DFT results

* BaInGa2Ge (C2), Sn substituting for Ge, 1 in 5: HSE density of states within about 0.4 eV of the Fermi level 0.282 states/eV per atom
* AgAl (P2_1/m), (001) slab, thickness t = 13.3 Å: HSEsol (remark: doubtful) density of states within about 0.2 eV of the Fermi level 0.217 states/eV per atom
* InAl4P2As3 (Imm2), (100) surface, 8.0 Å film: MS2 (remark: doubtful: it includes the strain energy of another functional's geometry) surface energy 0.84 J/m2
* BaGa3Si (I4mm), neutral Ba_i, 45-atom cell, μi = μi(pure element): r²SCAN+SOC (remark: doubtful: it includes the strain energy of another functional's geometry) formation energy 4.02 eV
* BaCaTe4 (P4/nbm), Sr_Ca, 1-in-8 replacement: HSE calculated widest gap near the Fermi level 0.930 eV, calculated gap between filled and empty levels 0.930 eV
* HfZr2MoN4 (P3m1), Ti_Hf, 1-in-4 replacement: r²SCAN density of states within about 0.4 eV of the Fermi level 0.501 states/eV per atom
* Sc3NO3 (P2_1/m), (010) slab, thickness t = 4.7 Å: r²SCAN+D3(BJ)-ATM surface energy 2.13 J/m2
* IrCo2Al4 (R-3m), (0001) slab, thickness t = 19.4 Å: HSE calculated band gap 0.00 eV
* Mn6B2Si (Immm), Ni_Mn (3-fold site), 1-in-24 replacement: GGA-PBEsol (remark: doubtful) density of states within about 0.4 eV of the Fermi level 1.043 states/eV per atom, spin polarisation near the Fermi level 1.83 %, largest spin moment on one atom 1.067 μB
* Hf2Sn (I4/mmm), (001) slab, thickness t = 14.4 Å: GGA-PBEsol work function 3.96 eV
* MgMoF6 (P-31c), vanadium substituting for molybdenum, 1-in-6 replacement: HSE (remark: doubtful) calculated widest gap near the Fermi level 1.738 eV
* RhAsSe (P2_13): r²SCAN shear modulus (Hill average) 92.30 GPa, Young's modulus (Hill average) 227.8 GPa, elastic constant C11 304.9 GPa, elastic constant C12 61.87 GPa, elastic constant C44 76.70 GPa, Poisson's ratio (Hill average) 0.234
* AlB2-type yttrium disilicide, (10-11) slab, thickness t = 13.1 Å: MS-PBEl density of states within about 0.2 eV of the Fermi level 0.521 states/eV per atom
* SrAgIn (P31m), Pd_Ag (next to 3 In and 6 Sr), 1-in-9 replacement: r²SCAN substitution energy -0.77 eV
* Fe5Co7 (P3m1): TASK density of states within about 0.4 eV of the Fermi level 0.935 states/eV per atom, spin polarisation near the Fermi level -76.08 %
* KSrBrI2 (Cmcm), S_Br, 25% S doping: HSE (remark: doubtful) largest spin moment on one atom 0.797 μB
* Cd5S2Se3 (Cm): HSE calculated widest gap near the Fermi level 1.571 eV, calculated gap between filled and empty levels 1.571 eV
* Y2Ir3Si5 (C2/c), Al_Si (site 1 of 3), 1-in-20 replacement: GGA-PBEsol substitution energy 0.42 eV
* V9Zn2Si16 (P1), close pair: LDA (remark: doubtful: it includes the strain energy of another functional's geometry) interaction energy of the pair (negative for attraction) 0.157 eV
* Zn3Mo2O9 (P2_1/m), Cu_Zn (site 3 of 3), 1-in-6 replacement: TM net spin moment of the cell 0.999 μB, largest spin moment on one atom 0.656 μB
* Fe2CoGa (P4/mmm), neutral N_i, 32-atom cell, μi = μi(pure element): r²SCAN+rVV10 formation energy 0.66 eV
* SrMg2O3 (Immm), (100) surface, 6.7 Å film: HSE mean distance to the nearest neighbour 2.045 Å, distance between the film's outermost nuclei 5.175 Å, shortest distance between two atoms 1.928 Å
* TiRu2Si (Fm-3m), (110) surface, 14.7 Å film: GGA-PBEsol calculated band gap 0.00 eV [expt.: bulk TiRu2Si (Fm-3m): band gap = 0.24 eV (polycrystal)]
* SrYAuSe3 (P2_1/m): r²SCAN calculated band gap 0.47 eV